PBE+D3(BJ) gives SiC3 (P-6m2) a unit-cell edge length a of 2.835 Å, a length of lattice vector c of 7.090 Å, a D_calc of 2.157 g/cm^3 and a mean nearest-neighbour distance of 1.637 Å.

PBEsol gives Y3Sc2InSb6 (P3m1) a B_0 of 65 GPa.

GLLB-SC gives BaPbZr2O6 (P4/mmm) (remark: doubtful) a hole effective mass (harmonic mean over directions) of 1.605 m0.

PET-OMat-S (machine-learned potential) gives B5As2Sb3 (R3m) a B_0 of 106 GPa.

PBEsol gives InGa5P3As3 (Cm) (-2.25% biaxial strain in the (001) plane, other dimensions held) a mean nearest-neighbour distance of 2.366 Å, a minimum distance from P to its nearest neighbors of 2.314 Å and a longest P–neighbour distance in the first coordination sphere of 2.488 Å.

HSE06 gives a 2D form of GeSnS4 a computed bandgap of 1.86 eV.

HSEsol gives tetragonal perovskite PbTiO3 (+2.4% axial strain along [100] at fixed cross-section) a computed bandgap of 3.18 eV.

MACE-MPA-0 (machine-learned potential) predicts that NbSb2 (C2/m) (-0.8% biaxial strain in the (010) plane) has an E_strain of 1.754 meV atom⁻¹ and a mean in-plane normal stress in the tension-positive convention of -1.567 GPa.

HSEsol gives FeSi-type RuSi (P213) (remark: doubtful: the step to a band edge, which was taken from another method's bands, may not hold here) a computed E_g (direct) of 0.709 eV. As measured, RuSi (P213) has a band gap of 0.31 eV (activated resistivity).

SCAN gives α′-Ag3In (P = 15 GPa) an average band velocity magnitude at E_F of 13.91 10⁵ m/s.

MACE-MPA-0 (machine-learned potential) predicts that CaCoO2 (P4/mmm) has a V/N of 12.3 Å³/atom.

PBEsol gives ZnGa2GeO6 (I4/m) a ΔE_f of -1.28 eV per atom.